Simulation summary

## ZnNiIn4Al4F30 (space group P-1)
HSE06 results
calculated energy gap: 2.85 eV

## Pd2Te3S (space group P63/mmc)
r2SCAN+rVV10 results
calculated energy gap: 0.00 eV

## Zn<sub>16</sub>S<sub>15</sub> (space group I-43m, cubic)
HSE06 results
calculated energy gap: 3.34 eV

## Cs2Cd2AsBr3 (space group P-4m2)
G0W0 with spin-orbit coupling results
calculated energy gap: 2.27 eV

## LaNb<sub>3</sub>O<sub>9</sub> (space group Pna2<sub>1</sub>, orthorhombic)
HSEsol results
calculated energy gap: 3.72 eV
lab value: LaNb3O9 (perovskite): band gap 3.22 eV

## potassium pentafluorotellurate (space group P4/nmm, tetragonal)
HSE06 results
calculated energy gap: 6.61 eV

## ordered GaSb<sub>0.125</sub>As<sub>0.875</sub> (space group P-42m, tetragonal)
r²SCAN results
calculated energy gap: 0.72 eV

## LiCaLaWO6 (space group P-1)
r²SCAN results
calculated energy gap: 3.67 eV

## AlTi<sub>3</sub>O<sub>8</sub> (space group Pmmn, orthorhombic)
r2SCAN+U results
calculated energy gap: 0.19 eV

## CaCu<sub>2</sub>O<sub>2</sub> (space group I4<sub>1</sub>/amd, tetragonal)
DD-r2SCANH with spin-orbit coupling results
calculated energy gap: 2.99 eV

## beta-lithium orthotantalate (space group C2/c, monoclinic)
HSE06 results
calculated energy gap: 6.30 eV
lab value: smallest direct gap 4.85 eV (diffuse reflectance)

## In<sub>2</sub>SeS<sub>2</sub> (space group I4<sub>1</sub>md, tetragonal)
HSEsol results
calculated energy gap: 2.68 eV

## Cu<sub>15</sub>Al<sub>15</sub>TeS<sub>29</sub> (space group Pm, monoclinic), spin-unpolarized
r²SCAN results
calculated energy gap: 1.04 eV

## KMg<sub>2</sub>Al<sub>2</sub>SbTe<sub>4</sub> (space group C2, monoclinic)
HSE06 results
calculated energy gap: 2.62 eV

## Y<sub>5</sub>Bi<sub>18</sub>IrO<sub>36</sub> (space group P-3, trigonal)
HSE06 results
calculated energy gap: 2.39 eV

## Y<sub>3</sub>IrO<sub>6</sub> (space group P2<sub>1</sub>/c, monoclinic)
HSE06 results
calculated energy gap: 3.74 eV

## LaO(NO3) (space group R32)
HSE06 results
calculated energy gap: 3.28 eV

## tetragonal ruthenium sesquisilicide
r²SCAN results
calculated energy gap: 0.53 eV
lab value: band gap 0.44 eV (tetragonal, high-temperature phase, above 1200 K, high-temperature resistivity)

## Mg3MnO4 (space group I4/mmm)
r2SCAN+U results
calculated energy gap: 2.92 eV

## Co<sub>14</sub>Al (space group P4<sub>2</sub>/mnm, tetragonal)
r²SCAN results
calculated energy gap: 0.00 eV

## Li2ZnGeS4 (space group Pc, #7)
HSE06 results
calculated energy gap: 3.95 eV
lab value: band gap 3.49 eV (β, monoclinic)

## Ba<sub>23</sub>HgSb<sub>8</sub>(BO<sub>3</sub>)<sub>8</sub> (space group P3m1, trigonal)
r²SCAN results
calculated energy gap: 0.90 eV

## Ba<sub>8</sub>O<sub>7</sub>(O<sub>2</sub>) (space group P4/mbm, tetragonal)
HSE06 results
calculated energy gap: 3.42 eV

## Cu<sub>2</sub>TiO<sub>3</sub> (space group Pccm, orthorhombic)
r2SCAN+U results
calculated energy gap: 2.15 eV